Calculated properties

formula  space group  system  theory  remark  volume [A^3/atom]  experiment
BaAlCuTe2Se  Cmc21, no. 36  -  PET-OMat-S (machine-learned potential)  -  27.8  -
LiO2  Pnnm, no. 58  -  GGA-PBEsol  -  8.4  volume 9.61 Å³/atom (diffraction)
CSe2  P42/mnm, no. 136  -  rVV10  -  29.4  -
Pb4SnSe2Te3  Imm2, no. 44  +3% biaxial strain in the (010) plane  GFN1-xTB (tight binding)  -  29.2  -
Fe2WCSn  P4/mmm, no. 123  -2% biaxial strain in the (001) plane  r2SCAN+rVV10  -  12.6  -
CoAg5Al  I4mm, no. 107  -  PET-OMat-S (machine-learned potential)  -  16.5  -
Pb4SSeTe2  P4mm  -  HSE  -  31.5  -
IrCo4Al5  P4/mmm, no. 123  -  HSEsol  -  11.4  -
Sr2Au3Ag4  Fmmm, no. 69  -1.5% uniaxial strain along [001]  HSE  -  22.0  -
InBi2  P6/mmm, no. 191  -  optB88-vdW  -  33.4  -
Na2MgZrSeS3  Pm, no. 6  -  r²SCAN  -  20.8  -
HfV3O8  C2/m, no. 12  -  PET-OMat-S (machine-learned potential)  -  10.9  -
Pb2ZnGe2O7  P-421m, no. 113  -  SevenNet-0 (machine-learned potential)  -  15.9  -
NbMoRuCo  F-43m  +1.2% uniaxial strain along [111]  GGA-PBEsol  -  14.1  -
AuAl8  I4/mmm, no. 139  -0.75% biaxial strain in the (100) plane  MACE-MPA-0 (machine-learned potential)  -  16.4  -
Nb5Mn  P4/mmm, no. 123  +2% uniaxial strain along [100]  PET-OMat-S (machine-learned potential)  -  17.2  -
InAl3STe5  Cm, no. 8  at 1.5 GPa  r2SCAN+rVV10  -  28.3  -
CrCuAl  I4mm, no. 107  -  GGA-PBEsol  not the ground state; doubtful  12.3  -
Ti2Se3  R-3m, no. 166  -1% uniaxial strain along [11-20]  optB88-vdW  -  20.9  -
C15 ZrCo2  -  -  mBEEF  -  13.1  volume 13.89 Å³/atom (diffraction)
Cd2Al2Se3Te2  P-3m1, no. 164  +3% biaxial strain in the (0001) plane  r2SCAN+D3(BJ)  -  28.2  -
CaAl2P2  P63/mmc, no. 194  -  MACE-MPA-0 (machine-learned potential)  -  21.4  -
Sc6CrIr5  Immm  -  GGA-PBEsol  -  16.4  -
bilayer nickelate La3Ni2O6  -  -1.2% biaxial strain in the (001) plane  GGA-PBEsol  -  13.2  unstrained La3Ni2O6 (I4/mmm): volume 13.83 Å³/atom (298 K, diffraction)
InAl2C  P63/mmc, no. 194  -  PBEsol+D3(BJ)  -  14.3  -
ordered BaSi0.25Ge0.75  Cm, no. 8  +1.6% uniaxial strain along [010]  GGA-PBEsol  -  31.5  -
C2H9N4O4Bi  Cc, no. 9  -  r2SCAN+rVV10  -  9.3  -
Sb2O3  P21/m, no. 11  at 6 GPa  rev-vdW-DF2  -  15.0  Sb2O3 (Fd-3m) at ambient pressure: volume 17.10 Å³/atom (diffraction)
Ba2Zn7Ge  P-4m2  -  optPBE-vdW  -  23.0  -
ZrTiNi2Si2  R3m  -  r²SCAN  -  15.2  -
ordered Mg0.25Cd0.75O  Cmmm, no. 65  P2/m order  HSE  -  12.2  -
SnGeSi4N8  Pm  +1% uniaxial strain along [100]  GFN1-xTB (tight binding)  -  11.8  -